DFT results

| formula | symmetry | system | functional | calculated minimum direct band gap [eV] | observed |
|---|---|---|---|---|---|
| Mg2Hg2ZnSe5 | R3m | - | HSE06 | 1.169 | - |
| orthorhombic ordered PbSe<sub>0.5</sub>Te<sub>0.5</sub> | Pmmn | - | r2SCAN | 0.380 | PbSe0.5Te0.5 (alloy, Fm-3m): band gap = 0.3 eV (300 K, optical gap) |
| Lu2S3 | Fddd | - | HSE06 | 2.521 | - |
| monoclinic Na<sub>2</sub>ZnSnSeS<sub>3</sub> | Cm | - | r2SCAN | 1.601 | - |
| GaBAs2 | P-4m2 | at 9 GPa | PBE0-1/3 | 2.463 | - |
| lakargiite (calcium zirconium trioxide) | - | - | evGW@r2SCAN | 6.454 | - |
| cubic Ba<sub>2</sub>SrSO<sub>6</sub> | Fm-3m | at a pressure of 1.5 GPa | LAK | 4.674 | - |
| lanthanum copper tin selenide La3CuSnSe7 | P6_3, No. 173 | biaxially strained by +1.2% in the (0001) plane | r2SCAN | 1.702 | - |